Q: What does r2SCAN meta-GGA give for a (11-22)-oriented surface of C14 TaFe₂?
A: The surface energy σ is 2.87 J m-2.

Q: What does r2SCAN meta-GGA give for GaTa₃N₆ (P-1, No. 2)?
A: The theoretical density is 8.18 g cm⁻³ and the E_coh is 6.54 eV/atom.

Q: What does r2SCAN+rVV10 give for GeSi₂Se₆ (Cmce, No. 64)?
A: The theoretical smallest direct gap is 1.84 eV.

Q: What does HSE06 hybrid DFT give for La₄Ti₅TcO₁₈ (P-3, No. 147)?
A: The enthalpy of formation is -3.21 eV/atom.

Task: estimate the r2SCAN meta-GGA result for Ca₃Zn₃Sc₂S₉ (C2/c, No. 15).
Answer: theoretical smallest direct gap 2.51 eV

Q: What does r2SCAN meta-GGA give for CuCrO₄ (Cmcm, No. 63)?
A: The theoretical band gap is 0.70 eV.

Task: estimate the r2SCAN+U result for Y₂Ni₂O₅ (P2/m, No. 10).
Answer: mean atomic volume 11.7 A^3/atom

Q: What does r2SCAN meta-GGA give for a (103)-oriented surface of Nb₂Tc (I4/mmm, No. 139)?
A: The workfunction is 4.45 eV.

Q: What does r2SCAN meta-GGA give for Mo4Si (R-3c)?
A: The magnetic moment is 0.00 Bohr magnetons per atom.

Q: What does r2SCAN meta-GGA give for Li₃Mn₂Ga₂Te₇ (C2, No. 5)?
A: The incompressibility is 30 GPa.

Task: estimate the r2SCAN meta-GGA result for CuAl₃O₆ (R3, No. 146).
Answer: theoretical density 4.57 g cm⁻³, energy above the lowest-energy combination of other phases 41 meV/atom and E_coh 5.77 eV/atom

Task: estimate the r2SCAN+U result for Li3MgNiCrMo2O8 (C222).
Answer: magnetic moment 0.00 Bohr magnetons per atom

Task: estimate the r2SCAN+U result for MnRuO₄ (I4₁md, No. 109) (remark: the magnetic order is undecided).
Answer: magnetic moment 0.00 Bohr magnetons per atom

Q: What does r2SCAN+rVV10 give for FeAuF₆ (R32, No. 155)?
A: The mean atomic volume is 14.1 A^3/atom.

Task: estimate the r2SCAN+DMFT at 600 K with a fixed double counting result for gamma′-Fe₄N (Pm-3m, No. 221) (double counting: fixed, bands: r2scan, kelvin: 600).
Answer: proportion of states on the magnetic ions at the poorer edge of the DMFT band gap, defined as 0 if the gap is absent or set by a broad band 0.00 % and DMFT average long-lived local moment per Fe atom 1.59 Bohr magnetons

Task: estimate the r2SCAN meta-GGA result for FeNiGe (Cmcm, No. 63).
Answer: theoretical density 8.55 g cm⁻³, energy above the lowest-energy combination of other phases 52 meV/atom, E_coh 4.53 eV/atom and density of states at the Fermi level 0.47 per eV per atom

Task: estimate the r2SCAN meta-GGA result for BeSn₂N₂ (Pm, No. 6).
Answer: mean atomic volume 14.3 A^3/atom

Q: What does r2SCAN meta-GGA give for Fe₂₄BP₁₁ (P-62m, No. 189)?
A: The theoretical density is 7.20 g cm⁻³, the energy above the lowest-energy combination of other phases is 29 meV/atom, the E_coh is 4.61 eV/atom and the density of states at the Fermi level is 0.35 per eV per atom.

Task: estimate the r2SCAN meta-GGA result for ordered BaSn₀.₅Ge₀.₅O₃ (R-3m, No. 166).
Answer: theoretical density 7.17 g cm⁻³ and E_coh 5.21 eV/atom

Task: estimate the r2SCAN meta-GGA result for Tm₃ScS₆ (C2/m, No. 12).
Answer: enthalpy of formation -2.33 eV/atom

Q: What does r2SCAN+rVV10 give for Cs₈AuTl₃In₅Ga₃ (R-3, No. 148)?
A: The incompressibility is 14 GPa.

Q: What does r2SCAN+U+rVV10 give for Bi2AlO5 (P1) (no spin)?
A: The theoretical density is 8.41 g cm⁻³.

Q: What does r2SCAN meta-GGA give for Mn₂CoIr (P4/mmm, No. 123)?
A: The enthalpy of formation is -0.30 eV/atom.

Q: What does HSE06 hybrid DFT give for Fr₄SrCdPo₄ (I222, No. 23)?
A: The theoretical band gap is 1.80 eV.

Task: estimate the r2SCAN meta-GGA result for Ta₂Ga₄Ge (Cmcm, No. 63) (spin-restricted).
Answer: theoretical density 10.72 g cm⁻³, E_coh 4.64 eV/atom and density of states at the Fermi level 0.163 per eV per atom

Q: What does r2SCAN meta-GGA give for ordered Zr₂.₅Ti₀.₅N (Pmmm, No. 47)?
A: The magnetic moment is 0.00 Bohr magnetons per atom.

Q: What does r2SCAN, against HSE06's band edges give for O on N's site in Be2AlO2N (R3m)?
A: The donor level below the CBM is 1.89 eV, the acceptor level above the VBM is 4.98 eV and the deepest defect level measured from the nearest band edge is 1.89 eV.

Q: What does r2SCAN meta-GGA give for MgAl₂O₄ (R-3m, No. 166)?
A: The shear modulus μ is 64 GPa and the Young's modulus is 157 GPa.
As measured, MgAl2O4 (Fd-3m) has a shear modulus of 107.8 GPa (293 K, resonant sphere technique) and a Young's modulus of 273 GPa (ceramic).

Task: estimate the r2SCAN+U result for Mg₈VO₉ (P-3m1, No. 164).
Answer: magnetic moment 0.00 Bohr magnetons per atom

Task: estimate the r2SCAN+rVV10 result for YNiTiS₅ (Pnnm, No. 58).
Answer: largest local moment 0.53 Bohr magnetons, saturation magnetic polarisation Js 0.00 T, abs(P(EF)) 0.00 % and FM stabilisation energy against the most favourable competing order -40 meV per magnetic atom

Q: What does r2SCAN meta-GGA give for W₂ReOs₂C (P-6m2, No. 187)?
A: The enthalpy of formation is -0.03 eV/atom.

Q: What does r2SCAN+DMFT at 600 K with a fixed double counting give for ScHf₂TiFe₄Sn₄ (Pm, No. 6) (double counting: fixed, bands: r2scan, kelvin: 600)?
A: The proportion of states on the magnetic ions at the poorer edge of the DMFT band gap, defined as 0 if the gap is absent or set by a broad band is 0.00 %.